Task: estimate the DFT-r2SCAN result for PbZrO3 (Amm2).
Answer: volume 14.7 Å³ per atom
Experiment gives it a volume of 14.36 Å³/atom (diffraction).

Task: estimate the r2SCAN with independent particles and HSE06's gap, at long wavelengths result for CuWO2(AsO4) (Pnma).
Answer: long-wave birefringence by independent particles 0.351 and long-wave refractive index by independent particles 2.10